At the PBEsol+DMFT level, NiCuPt (Imma, no. 74) (4.5 GPa) shows a maximum long-time d-shell magnetic moment in the paramagnetic phase of 0.439 μB, an instantaneous d-shell moment (maximum over sites) of 1.017 μB and a m*/m_band of 2.186.

According to r2SCAN, CdSiH₆ (R3̄, no. 148) has a near-Fermi-level density of states (DOS, window half-width ≈ 0.2 eV) of 0.057 states/eV per atom, a Hill shear modulus of 21.31 GPa, an E_VRH of 50.53 GPa, a C11 of 46.93 GPa, a C12 of 4.81 GPa and a C13 of 19.19 GPa.

According to r2SCAN, Zr3W (Immm) has a calculated density of 8.972 g/cc, an average distance from each atom to its closest neighbor of 2.838 angstrom, an a-axis length of 3.434 angstrom, a b lattice parameter of 4.929 angstrom, a c-axis length of 10.01 angstrom and an average Zr-site bond length (8 nearest neighbors) of 3.085 angstrom.

According to LDA, Sr2AgAuBi2 (P-4m2) (+2% uniaxial strain along [100], other dimensions held) has a near-Fermi-level density of states (DOS, window half-width ≈ 0.2 eV) of 0.112 states/eV per atom.

At the PBEsol level, anatase titanium(IV) oxide (I4₁/amd, no. 141) ((001) plane strained biaxially by -2%) shows an atomic volume of 11.3 Å³/atom. In experiments on unstrained TiO2 (I41/amd), the volume is 11.36 Å³/atom (diffraction).

According to BLYP, Ba₂NbIrO₆ (Fm3̄m, no. 225) has a Hill shear modulus of 79.97 GPa, an E_VRH of 203.7 GPa, a C11 of 275.6 GPa, a C12 of 87.44 GPa and a C44 of 71.72 GPa.

According to HSE06+D3, Hf₄SnS₃Se₇ (P3m1, no. 156) (+0.8% [11̄00] uniaxial strain) has an average transverse strain of -0.156 %.

According to PBEsol, TiRuFe₂ (P4/mmm, no. 123) (remark: not the ground state) has a near-Fermi-level density of states (DOS, window half-width ≈ 0.2 eV) of 1.238 states/eV per atom, an average Fermi velocity of 2.775 10⁵ m/s, a degree of spin polarisation around EF of -22.02 %, a maximum site-projected spin moment of 1.876 μB, an E_MAE (easy axis > 0) of -0.155 meV/atom and a volumetric magnetocrystalline anisotropy Kmc (positive for easy axis, negative for easy plane) of -1.980 MJ/m³.

At the HSE06 level, CsCl-type RuSi (Pm-3m) (remark: doubtful: the k-mesh, or the interpolation on it, may be too coarse) shows a near-Fermi-level density of states (DOS, window half-width ≈ 0.2 eV) of 0.064 states/eV per atom.

At the HSE06 level, BaBiSe₂F (P4/nmm, no. 129) (+0.5% [110] uniaxial strain) shows a computed Eg (direct) of 1.104 eV, a strain energy Es of 0.158 meV/atom and a uniaxial stress (tension positive) of 0.422 GPa.

According to PBEsol, LiTaTe₂ (P6₃/mmc, no. 194) has an atomic volume of 22.0 Å³/atom.

At the r2SCAN level, TaTi3C2Ge2 (Pmm2) (-1.6% uniaxial strain along [001]) shows a reflectivity R(λ = 589 nm) of 47.49 %, a refractive index n (λ = 589 nm) of 3.618, a k (589 nm) of 2.497, a refractive index n (λ = 193 nm) of 1.663 and a k (193 nm) of 2.449.